First-principles data

Compound	Space group	System	Theory	Result	observed
Cs2CdGeO4	I-4	-	DFT (PBEsol)	elastic tensor component C33 50.62 GPa; elastic tensor component C44 22.49 GPa; νH 0.353; longitudinal wave speed cL in a polycrystal 3.720 km/s; transverse elastic wave velocity in the polycrystal 1.773 km/s; elastic Debye temperature θD 221.7 K	-
AlPd6Te	P4/mmm	-	hybrid DFT (HSE06)	elastic tensor component C33 206.6 GPa; elastic tensor component C44 53.06 GPa; νH 0.362; longitudinal wave speed cL in a polycrystal 4.590 km/s; transverse elastic wave velocity in the polycrystal 2.132 km/s; elastic Debye temperature θD 286.8 K	-
COTe	R3m	-	r2SCAN+D3(BJ)	elastic tensor component C33 31.26 GPa; elastic tensor component C44 3.01 GPa; νH 0.236	-
Hf3Zr3GeSi2	P-62m	on the lattice of Hf3Ti3GeSi2	DFT (PBEsol)	elastic tensor component C33 266.1 GPa; elastic tensor component C44 109.9 GPa; νH 0.328; longitudinal wave speed cL in a polycrystal 5.600 km/s; transverse elastic wave velocity in the polycrystal 2.833 km/s; elastic Debye temperature θD 368.2 K	-
Ru2IrO6	P-3m1	-	DFT (r2SCAN)	elastic tensor component C33 469.0 GPa; elastic tensor component C44 152.6 GPa; νH 0.381; longitudinal wave speed cL in a polycrystal 6.646 km/s; transverse elastic wave velocity in the polycrystal 2.910 km/s; elastic Debye temperature θD 462.9 K	-
Hf2CAs	P63/mmc	-	DFT (r2SCAN)	elastic tensor component C33 345.3 GPa; elastic tensor component C44 156.2 GPa; νH 0.229; longitudinal wave speed cL in a polycrystal 5.406 km/s; transverse elastic wave velocity in the polycrystal 3.206 km/s; elastic Debye temperature θD 420.9 K	-
WCoNi2	I4/mmm	-	DFT (PBEsol)	elastic tensor component C33 414.5 GPa; elastic tensor component C44 164.8 GPa; νH 0.310; longitudinal wave speed cL in a polycrystal 5.868 km/s; transverse elastic wave velocity in the polycrystal 3.078 km/s; elastic Debye temperature θD 455.5 K	-
Zr2PtIr3Si4	P-4m2	lattice fixed to that of Zr2PtNi3Si4	DFT (PBEsol)	elastic tensor component C33 485.7 GPa; elastic tensor component C44 85.64 GPa; νH 0.390; longitudinal wave speed cL in a polycrystal 6.043 km/s; transverse elastic wave velocity in the polycrystal 2.563 km/s; elastic Debye temperature θD 358.3 K	-
CO2	P4_2/mnm	-	rVV10	elastic tensor component C33 15.14 GPa; elastic tensor component C44 8.33 GPa; νH 0.301	CO2 (Pa-3): Poisson's ratio = 0.26 (80 K)
zircon-type ZrSiO4	-	-	DFT (r2SCAN)	elastic tensor component C33 480.3 GPa; elastic tensor component C44 110.3 GPa; νH 0.296; longitudinal wave speed cL in a polycrystal 8.947 km/s; transverse elastic wave velocity in the polycrystal 4.815 km/s; elastic Debye temperature θD 720.5 K	C33 = 490 GPa (zircon), C44 = 113.6 GPa (ultrasonic pulse superposition and phase comparison), Poisson's ratio = 0.25 (zircon, 298 K), longitudinal speed of sound = 8.935 km/s (zircon, single crystal, 298 K, Hill average from single-crystal elastic constants, ultrasonic pulse), transverse speed of sound = 4.828 km/s (zircon, single crystal, 298 K, Hill average from single-crystal elastic constants, ultrasonic pulse), Debye temperature = 725 K (zircon, derived from elastic constants)
ordered LaSb2O4Br0.5Cl0.5	I4/mmm	-	DFT (PBEsol)	elastic tensor component C33 91.46 GPa; elastic tensor component C44 17.11 GPa; νH 0.296; longitudinal wave speed cL in a polycrystal 4.409 km/s; transverse elastic wave velocity in the polycrystal 2.371 km/s; elastic Debye temperature θD 309.4 K	-
Sc3NiGa3Ge2	P-62m	-	DFT (PBEsol)	elastic tensor component C33 190.3 GPa; elastic tensor component C44 85.79 GPa; νH 0.265; longitudinal wave speed cL in a polycrystal 5.377 km/s; transverse elastic wave velocity in the polycrystal 3.040 km/s; elastic Debye temperature θD 396.0 K	-
9R-ZnS	-	-	SOGGA	elastic tensor component C33 149.1 GPa; elastic tensor component C44 28.44 GPa; νH 0.318; longitudinal wave speed cL in a polycrystal 5.432 km/s; transverse elastic wave velocity in the polycrystal 2.805 km/s; elastic Debye temperature θD 350.1 K	ZnS (F-43m): Poisson's ratio = 0.28 (Cleartran grade), transverse speed of sound = 2.776 km/s (295 K, Voigt-Reuss-Hill average of measured elastic constants); ZnS (cubic, F-43m): Debye temperature = 315 K (300 K); ZnS (phase not stated): longitudinal speed of sound = 5.47 km/s
Mg2AuAlTe4	I-42m	lattice fixed to that of Mg2AgAlTe4	DFT (PBEsol)	elastic tensor component C33 55.30 GPa; elastic tensor component C44 18.17 GPa; νH 0.350; longitudinal wave speed cL in a polycrystal 3.496 km/s; transverse elastic wave velocity in the polycrystal 1.678 km/s; elastic Debye temperature θD 177.8 K	-
CdHfO3	R-3	-	DFT (PBEsol)	elastic tensor component C33 181.6 GPa; elastic tensor component C44 34.23 GPa; νH 0.360; longitudinal wave speed cL in a polycrystal 5.022 km/s; transverse elastic wave velocity in the polycrystal 2.351 km/s; elastic Debye temperature θD 335.2 K	-
CaPt2Al	P4/mmm	-	DFT (PBEsol)	elastic tensor component C33 224.9 GPa; elastic tensor component C44 62.31 GPa; νH 0.325; longitudinal wave speed cL in a polycrystal 4.130 km/s; transverse elastic wave velocity in the polycrystal 2.105 km/s; elastic Debye temperature θD 274.5 K	-
CdPbCl6	R-3	-	DFT (r2SCAN)	elastic tensor component C33 50.46 GPa; elastic tensor component C44 17.50 GPa; νH 0.267; longitudinal wave speed cL in a polycrystal 3.192 km/s; transverse elastic wave velocity in the polycrystal 1.799 km/s; elastic Debye temperature θD 200.6 K	-
SrPdAs	P-6m2	-	SOGGA	elastic tensor component C33 81.51 GPa; elastic tensor component C44 31.21 GPa; νH 0.302; longitudinal wave speed cL in a polycrystal 4.268 km/s; transverse elastic wave velocity in the polycrystal 2.274 km/s; elastic Debye temperature θD 266.5 K	-
Mg2Cd3S5	I-4m2	-	DFT (r2SCAN)	elastic tensor component C33 71.66 GPa; elastic tensor component C44 27.72 GPa; νH 0.360; longitudinal wave speed cL in a polycrystal 4.761 km/s; transverse elastic wave velocity in the polycrystal 2.226 km/s; elastic Debye temperature θD 257.7 K	-
YSc2SnC	P4/mmm	-	vdW-DF2	elastic tensor component C33 171.8 GPa; elastic tensor component C44 52.89 GPa; νH 0.203; longitudinal wave speed cL in a polycrystal 5.891 km/s; transverse elastic wave velocity in the polycrystal 3.598 km/s; elastic Debye temperature θD 425.9 K	-
La2GeBr2	P-3m1	lattice fixed to that of La2SiBr2	vdW-DF-C09	elastic tensor component C33 33.73 GPa; elastic tensor component C44 16.75 GPa; νH 0.278	-
HfMn2P2	I4/mmm	-	DFT (r2SCAN)	elastic tensor component C33 358.1 GPa; elastic tensor component C44 118.8 GPa; νH 0.285; longitudinal wave speed cL in a polycrystal 6.374 km/s; transverse elastic wave velocity in the polycrystal 3.493 km/s; elastic Debye temperature θD 494.5 K	-
SrNi2SiGe	I4mm	-	DFT (PBEsol)	elastic tensor component C33 103.9 GPa; elastic tensor component C44 54.11 GPa; νH 0.263; longitudinal wave speed cL in a polycrystal 4.904 km/s; transverse elastic wave velocity in the polycrystal 2.779 km/s; elastic Debye temperature θD 359.8 K	-
Hf4Si2CP	P-3m1	-	DFT (r2SCAN)	elastic tensor component C33 225.2 GPa; elastic tensor component C44 130.2 GPa; νH 0.339; longitudinal wave speed cL in a polycrystal 4.739 km/s; transverse elastic wave velocity in the polycrystal 2.337 km/s; elastic Debye temperature θD 304.3 K	-
ScVSb	I4/mmm	-	hybrid DFT (HSE06)	elastic tensor component C33 191.8 GPa; elastic tensor component C44 59.80 GPa; νH 0.281; longitudinal wave speed cL in a polycrystal 5.532 km/s; transverse elastic wave velocity in the polycrystal 3.051 km/s; elastic Debye temperature θD 378.3 K	-
Nb4Au3	P6/mmm	-	DFT (r2SCAN)	elastic tensor component C33 335.2 GPa; elastic tensor component C44 77.86 GPa; νH 0.338; longitudinal wave speed cL in a polycrystal 4.713 km/s; transverse elastic wave velocity in the polycrystal 2.330 km/s; elastic Debye temperature θD 298.0 K	-
La12Sn3Al	P4/mmm	-	hybrid DFT (HSE06)	elastic tensor component C33 67.21 GPa; elastic tensor component C44 30.09 GPa; νH 0.258; longitudinal wave speed cL in a polycrystal 3.369 km/s; transverse elastic wave velocity in the polycrystal 1.925 km/s; elastic Debye temperature θD 200.4 K	-
CsKOsO4	I-4	lattice fixed to that of CsRbOsO4	DFT (PBEsol)	elastic tensor component C33 17.49 GPa; elastic tensor component C44 3.02 GPa; νH 0.343; longitudinal wave speed cL in a polycrystal 2.201 km/s; transverse elastic wave velocity in the polycrystal 1.076 km/s; elastic Debye temperature θD 121.0 K	-
ZnMoO3	R3c	-	DFT (PBEsol)	elastic tensor component C33 180.5 GPa; elastic tensor component C44 97.75 GPa; νH 0.343; longitudinal wave speed cL in a polycrystal 6.822 km/s; transverse elastic wave velocity in the polycrystal 3.332 km/s; elastic Debye temperature θD 507.3 K	-
BaCuSi	P6_3/mmc	-	DFT (PBEsol)	elastic tensor component C33 90.83 GPa; elastic tensor component C44 23.24 GPa; νH 0.321; longitudinal wave speed cL in a polycrystal 4.044 km/s; transverse elastic wave velocity in the polycrystal 2.075 km/s; elastic Debye temperature θD 239.3 K	-
GaBP2	P-4m2	on the lattice of GaBAs2	DFT (r2SCAN)	elastic tensor component C33 161.1 GPa; elastic tensor component C44 77.53 GPa; νH 0.086; longitudinal wave speed cL in a polycrystal 6.920 km/s; transverse elastic wave velocity in the polycrystal 4.659 km/s; elastic Debye temperature θD 578.1 K	-
Mg4Au3Pb	R-3m	-	DFT (r2SCAN)	elastic tensor component C33 77.26 GPa; elastic tensor component C44 19.99 GPa; νH 0.361; longitudinal wave speed cL in a polycrystal 3.183 km/s; transverse elastic wave velocity in the polycrystal 1.482 km/s; elastic Debye temperature θD 185.7 K	-